| Formula | Symmetry | Case | experiment | Functional | Computed bandgap energy [eV] |
|---|---|---|---|---|---|
| Na5Cl4Br | C2/m | (110) surface, 15.1 Å film | - | v2-sregTM | 4.55 |
| Ca2CdSb2 | Pnma | (010) surface, 4.6 Å film | - | HISS+SOC | 1.32 |
| (001) orthorhombic Ti₂Ru surface | Cmcm | 11.0 Å film | - | HSE06 hybrid DFT | 0.00 |
| rhombohedral Ti₃V₃Pt₂ | R32 | - | - | HSE03 | 0.00 |
| (111) cubic RhIn₂ surface | Fm-3m | 7.2 Å film | - | HSE06 hybrid DFT | 0.00 |
| (11-20) rhombohedral Pt₂PdGe₄ surface | R-3m | 9.9 Å film | - | HSE06 hybrid DFT | 0.00 |
| (311) antifluorite Mg₂Si surface | - | 11.4 Å film | bulk Mg2Si (Fm-3m): band gap = 0.77 eV (extrapolated to 0 K) | HSE06 hybrid DFT | 0.40 |
| Sc2PdCuAl4 | Amm2 | (110) surface, 8.8 Å film | - | r2SCAN meta-GGA | 0.00 |